* (100) tetragonal BaCo₂B₂ surface (space group I4/mmm), 12.6 Å thick: PBEsol density of states within about 0.2 eV of the Fermi level 0.572 states/eV per atom
* FePd₂Zn, (110)-oriented slab, roughly 8 Å in thickness, outermost Zn sites occupied by Ga: PBEsol largest spin moment on one atom 3.147 μB
* Mg5CrSi6O18 (space group Imm2), close pair: HSEsol calculated widest gap near the Fermi level 3.617 eV, calculated gap between filled and empty levels 3.617 eV, net spin moment of the cell 8 μB, largest spin moment on one atom 3.315 μB
* (010) monoclinic SrS₂ surface (space group C2/c), 9.0 Å thick: HSE06 calculated band gap 2.55 eV; vs experiment: SrS2 (C2/c): band gap = 2.47 eV (nanostructure, diffuse reflectance)
* Zr3TiIn3Se8 (space group R-3m): r²SCAN lattice constant a 7.491 Å, lattice constant c 23.98 Å
* (110) cubic La₂IrPd surface (space group Fm-3m), 10.1 Å thick: r²SCAN mean distance to the nearest neighbour 2.880 Å, distance between the film's outermost nuclei 7.834 Å, shortest distance between two atoms 2.809 Å
* (010) monoclinic Sb₂Se₃ surface (space group P2₁/m), 6.0 Å thick: HSE06 calculated band gap 1.55 eV; vs experiment: bulk Sb2Se3 (orthorhombic, Pnma): band gap = 1.2 eV
* (010) monoclinic Ag₃Zn₂F₈ surface (space group C2/m), 9.6 Å thick: PBEsol mean distance to the nearest neighbour 2.038 Å, distance between the film's outermost nuclei 9.265 Å, shortest distance between two atoms 1.886 Å
* corundum-type Ti2O3 (space group R-3c): HSE06 (remark: doubtful) calculated band gap 1.14 eV; vs experiment: band gap = 0.1 eV (corundum, earlier experiment)
* Hf3Pd2NiGaAl2, (010) film, about 12 Å thick ({10-10} on the underlying hexagonal axes), with Cu for the outermost Pd: MGGAC work function 4.14 eV
* orthorhombic SrMg₂Ag (space group Cmcm): PET-OMAD-S (machine-learned potential) volume 26.1 Å³ per atom
* tetragonal ScHfSb (space group P4/nmm), neutral antisite antimony on the scandium sublattice, 24 atoms per supercell: HSE06 density of states within about 0.4 eV of the Fermi level 0.631 states/eV per atom
* (010) orthorhombic Sr₂GeO₄ surface (space group Fddd), 5.2 Å thick: rigid-ion Morse (force field) surface energy 0.61 J/m²
* rhombohedral TiTaC₂ (space group R-3m), manganese-on-tantalum substitution (site 1 of 2), 25% Mn doping: PBEsol lattice constant a 3.077 Å, lattice constant c 59.13 Å, mean distance from the doped site to its 6 nearest neighbours 2.068 Å, change in volume per atom -3.379 %
* trigonal BaLaNi₂As₂ (space group P-3m1): r²SCAN density of states within about 0.4 eV of the Fermi level 0.606 states/eV per atom
* tetragonal Sr₂Au₄AlSn₃ (space group P-4m2): optB88-vdW density of states within about 0.4 eV of the Fermi level 0.413 states/eV per atom